DFT results

GGA-PBE gives tetragonal perovskite SrZrO₃ a calculated Eg (direct) of 3.707 eV. rev-vdW-DF2 predicts that Sn₃SO₆ (space group P2₁/m, No. 11) (remark: doubtful) has a directional harmonic mean hole mass ⟨1/mh*⟩⁻¹ of 1.726 m₀. PBE+D3(BJ) gives GaAlNAs (space group Pmm2) (-2% uniaxial strain along [001]) a V/N of 16.1 Å^3/atom. PBE+U gives MnFeNiO₄ (space group Imma, No. 74) a magnetic moment per atom of 0.14 μ_B/atom. MACE-MPA-0 (machine-learned potential) predicts that SrSn2Si2 (space group P-3m1) has a V/N of 26.7 Å^3/atom. PBE+U gives KCuMnF₆ (space group P-1, No. 2) a V/N of 16.1 Å^3/atom. GGA-PBEsol gives SnGeTe₂ (space group R3m, No. 160) (biaxial ε∥ = -2%, (0001) plane) a calculated E_gap of 0.00 eV. GGA-PBEsol gives Fe₂Co₂PtAu₃ (space group P4mm, No. 99) a magnetic moment per atom of 1.23 μ_B/atom. PBE+D3(BJ) gives WS3 (space group P-421m) a mass per unit volume of 3.870 g/cm3, a mean nearest-neighbour distance of 2.175 Å, an a-axis lattice constant of 11.33 Å, a length of lattice vector c of 3.744 Å and a minimum pair distance r_min around W sites of 2.130 Å. GGA-PBE predicts that KLaZrTiO₆ (space group P2/m, No. 10) has a calculated E_gap of 2.13 eV. GGA-PBEsol predicts that SrSnO₃ (space group I4/mcm, No. 140) (using the SrTiO₃ cell parameters) has a static dielectric constant κ of 15.1. In the lab, unstrained SrSnO3 (Pnma) shows a static permittivity of 12 (ceramic). PBE0 gives Gd2O3 (space group P-3m1) (on the lattice of La2O3) a calculated E_gap of 5.63 eV. Experiment gives unstrained Gd2O3 (Ia-3) a band gap of 5.2 eV. GGA-PBE gives W₂MoSi₆ (space group C222, No. 21) an a-axis lattice constant of 4.613 Å, a unit cell dimension b of 7.998 Å, a length of lattice vector c of 6.632 Å, a mass per unit volume of 8.580 g/cm3, a mean nearest-neighbour distance of 2.572 Å and a distance from molybdenum to the closest atom in its first coordination shell of 2.581 Å. PBEsol+D3(BJ) gives Mg₂SSe (space group R-3m, No. 166) (remark: without LO-TO splitting) a top zone-centre optical mode of 364 1/cm. GGA-PBEsol predicts that CdMgTe₂ (space group P4/mmm, No. 123) has a V/N of 26.6 Å^3/atom. rSCAN predicts that Ta₆VSiC₄ (space group P-6m2, No. 187) has a near-Fermi-level density of states (DOS, window half-width ≈ 0.4 eV) of 0.446 states/eV per atom, a DOS spin polarization near EF of 13.10 % and a highest spin moment of any atom of 1.917 μB. GFN1-xTB (tight binding) predicts that In₃Ga₅N₈ (space group Pm, No. 6) has a Debye temperature from elastic constants of 363.3 K. GGA-PBE gives Ga₂B₂N₃As (space group Pmm2, No. 25) (using the Al₂B₂N₃As cell parameters) a near-Fermi-level density of states (DOS, window half-width ≈ 0.2 eV) of 0.212 states/eV per atom. GGA-PBE predicts that CsO (space group Immm, No. 71) (using the RbO cell parameters) (remark: without LO-TO splitting) has a top zone-centre optical mode of 838 1/cm. Measurements on unstrained CsO (Immm) find a highest zone-centre phonon of 742.5 cm⁻¹ (powder, Raman). MACE-MPA-0 (machine-learned potential) gives CsVAs₂Te₇ (space group C2, No. 5) a ΔHf of -0.19 eV/atom. PET-OMat-S (machine-learned potential) predicts that K₆ZnTe₄ (space group P6₃mc, No. 186) has an elastic stiffness constant C44 of 7.29 GPa, a Poisson's ratio (Hill) of 0.300, an aggregate compressional wave velocity VP of 2.850 km s⁻¹, an aggregate shear-wave velocity VS of 1.522 km s⁻¹ and a Debye temperature from elastic constants of 147.7 K. HSE predicts that ZrSi3O8 (space group P3) (on the lattice of TiSi3O8) has a calculated Eg (direct) of 6.873 eV. GGA-PBE gives Ge3Si3N8 (space group C2) (+2.4% uniaxial strain along [100]) a V/N of 10.8 Å^3/atom. CHGNet 0.3.0 (machine-learned potential) predicts that double perovskite MgPb₂TeO₆ (space group Fm-3m, No. 225) (biaxial ε∥ = +0.5%, (001) plane) has a softest optical mode frequency at q = 0 (negative if unstable) of -163.4 1/cm. PET-MAD-S 1.6 (machine-learned potential) predicts that FeS₂ (space group Pnnm, No. 58) (using the FeSe₂ cell parameters) has a bulk elastic modulus of 53 GPa. As measured, unstrained FeS2 (marcasite, Pnnm) has a bulk modulus of 146.5 GPa (298 K, DAC XRD compression). GGA-PBE gives MgCdZn2O4 (space group Amm2) (+1.5% uniaxial strain along [010]) (remark: doubtful) a mean electronic dielectric constant ε∞ of 5.027 and a n_avg (long-wavelength limit, mean over directions) of 2.242. SevenNet-l3i5 (machine-learned potential) predicts that WRe (space group Cmmm, No. 65) (biaxial ε∥ = -1%, (100) plane) (remark: without LO-TO splitting) has a top zone-centre optical mode of 222 1/cm. GGA-PBE predicts that CoAg (space group Cmmm, No. 65) has a V/N of 14.7 Å^3/atom. GGA-PBEsol gives MgCd₂ZnO₄ (space group Pm, No. 6) a distance from magnesium to the closest atom in its first coordination shell of 1.957 Å and a d_max from Mg to its first coordination shell of 1.996 Å. WC predicts that MgZnO₂ (space group R-3m, No. 166) (biaxial ε∥ = -2%, (0001) plane) has an effective mass of electrons of 0.27 m₀. optB88-vdW predicts that PdSb2 (space group C2/c) has a ΔHf of -0.14 eV/atom. HSEsol predicts that stishovite (SiO₂) (space group P4₂/mnm, No. 136) has a calculated E_gap of 7.15 eV. When it is measured, the optical gap is 8.75 eV (single crystal, 290 K, optical absorption threshold).